Computed values

Task: estimate the r2SCAN result for MoCuFeAl (P4mm, tetragonal).
Answer: volumetric mass density 7.957 g/cm³, average nearest-neighbor distance 2.484 Å, a-axis lattice constant 2.784 Å, unit-cell edge length c 6.527 Å and ⟨d⟩ from the Cu site to its 14 NNs 2.769 Å

Q: What does r2SCAN give for TiRu5 (Cmmm)?
A: The volumetric mass density is 10.95 g/cm³, the average nearest-neighbor distance is 2.613 Å, the a-axis lattice constant is 3.785 Å, the length of lattice vector b is 11.77 Å, the unit-cell edge length c is 3.768 Å and the ⟨d⟩ from the Ru site to its 12 NNs is 2.698 Å.

Q: What does r2SCAN give for ThIn<sub>2</sub>F<sub>6</sub> (P-62m, hexagonal)?
A: The volumetric mass density is 6.148 g/cm³, the average nearest-neighbor distance is 2.438 Å, the a-axis lattice constant is 6.838 Å, the unit-cell edge length c is 3.839 Å and the average distance between In and its 9 nearest neighbours is 2.901 Å.

Task: estimate the r2SCAN result for CsInCl<sub>3</sub> (R-3, rhombohedral).
Answer: volumetric mass density 3.524 g/cm³, average nearest-neighbor distance 2.806 Å, a-axis lattice constant 7.858 Å, unit-cell edge length c 18.72 Å and average distance between Cs and its 6 nearest neighbours 3.735 Å

Task: estimate the HSE06 result for scheelite-type yttrium arsenate.
Answer: volumetric mass density 5.425 g/cm³, average nearest-neighbor distance 1.799 Å, a-axis lattice constant 4.990 Å, unit-cell edge length c 11.21 Å and ⟨d⟩ from the Y site to its 8 NNs 2.368 Å
When YAsO4 (I41/a) is measured, a = 4.982, c = 11.207 Å (single crystal, single-crystal X-ray diffraction). When YAsO4 (chernovite, I41/amd) is measured, the density is 4.866 g/cm³ (single crystal, calculated from X-ray cell).

Q: What does r2SCAN give for GaAl<sub>3</sub>Sb<sub>4</sub> (P-43m, cubic)?
A: The volumetric mass density is 4.501 g/cm³, the average nearest-neighbor distance is 2.670 Å, the a-axis lattice constant is 6.173 Å and the ⟨d⟩ from the Sb site to its 4 NNs is 2.673 Å.

Task: estimate the HSE06 result for Hf<sub>3</sub>TiO<sub>8</sub> (C2/m, monoclinic).
Answer: volumetric mass density 8.212 g/cm³, average nearest-neighbor distance 2.011 Å, a-axis lattice constant 9.517 Å, length of lattice vector b 6.319 Å, unit-cell edge length c 4.784 Å and lattice parameter β (conventional cell) 90.09 deg

Task: estimate the rVV10 result for PS<sub>2</sub> (C2, monoclinic).
Answer: volumetric mass density 2.257 g/cm³, average nearest-neighbor distance 2.141 Å, a-axis lattice constant 13.90 Å, length of lattice vector b 4.241 Å and ⟨d⟩ from the P site to its 3 NNs 2.183 Å

Q: What does r2SCAN give for rock-salt GaN (Fm-3m)?
A: The volumetric mass density is 7.376 g/cm³, the average nearest-neighbor distance is 2.112 Å, the a-axis lattice constant is 4.225 Å and the average distance between Ga and its 6 nearest neighbours is 2.112 Å.
In the lab, GaN (zincblende, wurtzite) shows a density of 6.1 g/cm³ (300 K).

Q: What does r2SCAN give for LaY<sub>4</sub>Ta<sub>2</sub>O<sub>12</sub> (Cm, monoclinic)?
A: The volumetric mass density is 6.630 g/cm³, the average nearest-neighbor distance is 2.140 Å, the a-axis lattice constant is 12.46 Å, the length of lattice vector b is 5.914 Å, the unit-cell edge length c is 7.451 Å and the lattice parameter β (conventional cell) is 106.9 deg.

Task: estimate the r2SCAN result for W2Al2SO7 (Imm2).
Answer: volumetric mass density 6.990 g/cm³, average nearest-neighbor distance 1.864 Å, a-axis lattice constant 5.867 Å, length of lattice vector b 6.447 Å, unit-cell edge length c 7.106 Å and average distance between O and its 3 nearest neighbours 2.006 Å

Q: What does r2SCAN give for NaInRuH6 (sodium indium ruthenium hydride) (P312, no. 149)?
A: The volumetric mass density is 4.038 g/cm³, the average nearest-neighbor distance is 1.794 Å, the a-axis lattice constant is 4.691 Å, the unit-cell edge length c is 5.285 Å and the ⟨d⟩ from the Na site to its 6 NNs is 2.240 Å.

Task: estimate the r2SCAN result for TaMoRu3Co3 (P4mm).
Answer: volumetric mass density 12.16 g/cm³, average nearest-neighbor distance 2.583 Å, a-axis lattice constant 3.731 Å, unit-cell edge length c 7.422 Å and ⟨d⟩ from the Mo site to its 12 NNs 2.639 Å

Q: What does r2SCAN give for Hf<sub>3</sub>TiAl<sub>2</sub>C<sub>2</sub> (P3m1, trigonal)?
A: The volumetric mass density is 8.628 g/cm³, the average nearest-neighbor distance is 2.400 Å, the a-axis lattice constant is 3.218 Å, the unit-cell edge length c is 14.19 Å and the ⟨d⟩ from the Ti site to its 3 NNs is 2.154 Å.

Q: What does r2SCAN give for MgCuP (P6<sub>3</sub>mc, hexagonal)?
A: The volumetric mass density is 4.443 g/cm³, the average nearest-neighbor distance is 2.460 Å, the a-axis lattice constant is 3.953 Å, the unit-cell edge length c is 6.563 Å and the minimum distance from Cu to any other atom is 2.375 Å.

Q: What does r2SCAN give for Sr<sub>2</sub>CdO<sub>2</sub>Br<sub>2</sub> (C2/m, monoclinic)?
A: The volumetric mass density is 4.896 g/cm³, the average nearest-neighbor distance is 2.455 Å, the length of lattice vector b is 4.031 Å, the unit-cell edge length c is 7.827 Å and the lattice parameter β (conventional cell) is 122.5 deg.

Q: What does r2SCAN give for molybdenum (Mo) (Im-3m, cubic) (uniaxial strain ∥ [001]: +3%)?
A: The volumetric mass density is 10.04 g/cm³, the average nearest-neighbor distance is 2.743 Å, the shortest Mo–neighbor distance in the first coordination shell is 2.743 Å, the longest Mo bond length in the first coordination shell is 2.743 Å and the strain averaged over the two transverse directions is -0.711 %.
In experiments on unstrained Mo (cubic, Im-3m), the density is 10.2 g/cm³.

Task: estimate the PBEsol result for La<sub>4</sub>As<sub>3</sub>Sb (Cmmm, orthorhombic).
Answer: volumetric mass density 6.296 g/cm³, average nearest-neighbor distance 3.068 Å, a-axis lattice constant 8.773 Å, length of lattice vector b 12.40 Å, unit-cell edge length c 4.376 Å and ⟨d⟩ from the La site to its 6 NNs 3.099 Å

Q: What does r2SCAN give for Ag2Pd2AuSn (P1)?
A: The volumetric mass density is 12.07 g/cm³, the average nearest-neighbor distance is 2.808 Å, the a-axis lattice constant is 4.957 Å, the length of lattice vector b is 4.969 Å, the unit-cell edge length c is 5.430 Å and the average distance between Ag and its 12 nearest neighbours is 2.894 Å.

Task: estimate the r2SCAN result for In<sub>3</sub>GaSb<sub>2</sub>As<sub>2</sub> (P3m1, trigonal).
Answer: volumetric mass density 5.517 g/cm³, average nearest-neighbor distance 2.652 Å, a-axis lattice constant 4.395 Å, unit-cell edge length c 14.53 Å and ⟨d⟩ from the Sb site to its 4 NNs 2.782 Å

Task: estimate the r2SCAN result for Li<sub>5</sub>HBr<sub>3</sub>F (Cm, monoclinic).
Answer: volumetric mass density 2.550 g/cm³, average nearest-neighbor distance 2.111 Å, a-axis lattice constant 12.53 Å, length of lattice vector b 3.563 Å, unit-cell edge length c 8.991 Å and lattice parameter β (conventional cell) 107.3 deg

Q: What does r2SCAN give for NbZr<sub>3</sub>Ga<sub>2</sub> (Fmm2, orthorhombic)?
A: The volumetric mass density is 7.220 g/cm³, the average nearest-neighbor distance is 2.774 Å, the a-axis lattice constant is 5.348 Å, the length of lattice vector b is 9.264 Å, the unit-cell edge length c is 9.397 Å and the ⟨d⟩ from the Nb site to its 15 NNs is 3.212 Å.

Task: estimate the r2SCAN result for Cs<sub>2</sub>SiAsP (Ima2, orthorhombic).
Answer: volumetric mass density 3.812 g/cm³, average nearest-neighbor distance 2.813 Å, a-axis lattice constant 6.318 Å, length of lattice vector b 14.46 Å, unit-cell edge length c 7.623 Å and average distance between P and its 2 nearest neighbours 2.285 Å

Task: estimate the r2SCAN result for BAl<sub>6</sub>Sb<sub>3</sub>As<sub>4</sub> (C2/m, monoclinic).
Answer: volumetric mass density 5.042 g/cm³, average nearest-neighbor distance 2.590 Å, a-axis lattice constant 12.66 Å, length of lattice vector b 3.688 Å, unit-cell edge length c 11.84 Å and lattice parameter β (conventional cell) 93.91 deg